Calculated properties

We ran r²SCAN+rVV10 on CsGeIBr2 (P4/mmm) and found that its energy above competing phases is 19 meV/atom.
We ran r²SCAN+rVV10 on KAu (Fm$\bar{3}$m) and found that its volume is 35 Å³/atom.
When LaAgO2 (Pnnm) is calculated with r²SCANh, the volume is 16 Å³/atom.
We ran DFT-r2SCAN on MgAg$_3$Au$_2$ (R32) and found that its formation energy is -0.2 eV/atom.
When RbRhSnBr6 (R3) is calculated with vdW-DF-cx, the theoretical least direct gap is 1.34 eV.
We ran r²SCAN+rVV10 on Rb2MnS2 (Ibam) and found that its volume is 29 Å³/atom. As measured, Rb2MnS2 (Ibam) has a volume of 29.44 Å³/atom (diffraction).
We ran r²SCAN+U on Tl$_2$CuCoCl$_6$ (I4/m) and found that its density is 5.19 g/cm³ and its energy above competing phases is 25 meV/atom.
We ran r²SCAN+U on double perovskite Ba$_2$MnReO$_6$ and found that its largest atomic moment is 4.20 μB, its magnetisation is 0.34 T, its size of the spin polarisation at Fermi level is 100 % and its lead of parallel spins over the best other order is 74 meV per magnetic atom. In the lab, it shows a saturation moment per atom of 0.391 μB.
When Ti2Mn4Pd2Au (I4/mmm) is calculated with DFT-r2SCAN, the formation energy is -0.4 eV/atom.
We ran DFT-PBE on CsBaAsS$_4$ (P2$_1$/m) and found that its theoretical least direct gap is 1.97 eV. Experiment gives CsBaAsS4 (orthorhombic, TlEuPS4 type, Pnma) a smallest direct gap of 2.97 eV (powder, 300 K, UV-vis diffuse reflectance).
When Th$_3$Ir$_2$ZnGa$_3$ (P$\bar{6}$2m) (spin-paired calculation) is calculated with DFT-r2SCAN, the volume is 21 Å³/atom.
When UFeNi (Imma) is calculated with DFT-r2SCAN, the formation energy is -0.1 eV/atom.
We ran r²SCAN+U on KFeGeO4 (P63) and found that its volume is 16 Å³/atom.
When CaTi2O2(AsO4)2 (Fdd2) is calculated with DFT-r2SCAN, the density is 4.01 g/cm³ and the cohesive energy is 5.46 eV/atom.
When zinc-blende CaO (spin-paired calculation) is calculated with DFT-r2SCAN, the volume is 18 Å³/atom. Measurements on CaO (Fm-3m) find a volume of 13.97 Å³/atom (293 K, diffraction).
We ran DFT-r2SCAN on CaFe2O5 (C2/c) and found that its density is 4.20 g/cm³, its energy above competing phases is 54 meV/atom and its cohesive energy is 5.10 eV/atom.